Simulation summary

When TlCr5Se8 (C2/m) is calculated with HSE06+D3 (remark: D3 may have made this false), the μ_spin(Cr) is 2.98 μ_B. When NdPO4 (P21/c) is calculated with HSEsol, the high-frequency dielectric constant is 3.22. Experiment gives Sb2S3 (Pnma) a smallest direct gap of 1.72 eV (single crystal, optical absorption). When stibnite Sb2S3 (Pnma) is calculated with B3LYP, the calculated Eg^dir is 2.51 eV. We ran HSE on LaAgSb2 (P4/nmm) and found that its atomic volume is 26.6 Å^3/atom. Experiment gives UB2 (P6/mmm) a formation enthalpy of -39.3 kcal/mol (298 K). We ran HSE06+D3 on uranium diboride (P6/mmm) and found that its E_form is -0.68 eV per atom. In the lab, BaSnO3 (Pm-3m) shows a smallest direct gap of 3.57 eV (cubic perovskite, single crystal, 300 K, STEM-EELS). When cubic barium tin oxide (Pm-3m) (at the r²SCAN equilibrium geometry) is calculated with G₀W₀@r2SCAN, plus r2SCAN's shift by spin-orbit coupling, the calculated Eg^dir is 3.38 eV. Experimentally, SrSO4 (Pnma) has a formation enthalpy of -1450 kJ/mol (at 298 K). We ran RPBE on celestine (SrSO4) (Pnma) and found that its E_form is -2.02 eV per atom. We ran OFR2 on Pd2Al (Pnma) and found that its E_form is -0.81 eV per atom. In experiments on Ag5SbS4 (Cmc21), the band gap is 1.6 eV (stephanite). When Ag5SbS4 (Cmc21) (on the r2SCAN structure) is calculated with CAM-B3LYP, the calculated energy gap is 4.22 eV. Measurements on Y5Si3 (P63/mcm) find a = 8.429, c = 6.352 Å (Mn5Si3 type). We ran BEEF-vdW on Mn5Si3-type Y5Si3 and found that its a-axis lattice constant is 8.447 Å and its cell parameter along the c axis is 6.353 Å. As measured, CdCr2S4 (Fd-3m) has a = 10.21 Å (spinel). We ran vdW-DF3-opt2 on spinel cadmium thiochromite and found that its a-axis lattice constant is 10.227 Å. We ran vdW-DF3-opt2 on strontium gallium sulfide (Fddd) and found that its atomic volume is 23.2 Å^3/atom. Experiment gives CdO (Fm-3m) a formation enthalpy of -61.7 kcal/mol (monteponite, 298 K). When CdO (Fm-3m) is calculated with revTPSS, the E_form is -1.07 eV per atom. As measured, Ta4AlC3 (P63/mmc) has a bulk modulus of 261 GPa (powder, anvil cell compression). We ran r²SCAN on Ta4AlC3 (P63/mmc) and found that its compression modulus is 250 GPa. When vacancy-ordered double perovskite cesium hexabromotellurate (Fm-3m) (structure relaxed with r2SCAN+rVV10) is calculated with G₀W₀@r2SCAN, the calculated Eg^dir is 3.69 eV. We ran B3LYP on trinickel silicide (Pm-3m) and found that its stiffness matrix element C33 is 292 GPa, its stiffness matrix element C44 is 108 GPa and its stiffness matrix element C66 is 108 GPa. As measured, MnB (Pnma) has a formation enthalpy of -75.3 kJ/mol (orthorhombic, 298.15 K). When FeB-type manganese monoboride (Pnma) is calculated with PET-OMat (a learned potential that was trained on PBE), at its own relaxed structure and not DFT's, the E_form is -0.49 eV per atom. We ran B3LYP on gamma-CuTi-type ZrAg and found that its E_form is -0.13 eV per atom. We ran HSE on LuLF (I41/a) and found that its atomic volume is 11.6 Å^3/atom. We ran rev-vdW-DF2 on wolframite indium orthoniobate and found that its rigidity modulus μ of the isotropic aggregate is 63.3 GPa, its polycrystalline Young's modulus E is 169 GPa, its isotropic Poisson ratio ν is 0.332, its stiffness matrix element C11 is 243 GPa, its stiffness matrix element C12 is 141 GPa and its stiffness matrix element C13 is 140 GPa. As measured, Er (P63/mmc) has a bulk modulus of 44.4 GPa (CRC handbook value). When erbium metal (P63/mmc) is calculated with BLYP, the compression modulus is 43 GPa. Experiment gives Tl2Ba2CaCu2O8 (I4/mmm) a = 3.847, c = 29.43 Å (diffraction). We ran PBE+D3 on Tl-2212 (Tl2212) and found that its a-axis lattice constant is 3.849 Å and its cell parameter along the c axis is 29.971 Å. When CsYTe3O8 (R-3) is calculated with BEEF-vdW, the E_form is -1.72 eV per atom. As measured, Li(H2SeO3)(HSeO3) (Pc) has a formation enthalpy of -1371.7 kJ/mol (single crystal, 298.15 K, solution calorimetry). When lithium trihydrogen selenite (Pc) is calculated with RPBE (remark: it relaxed far from the starting structure), the E_form is -0.94 eV per atom.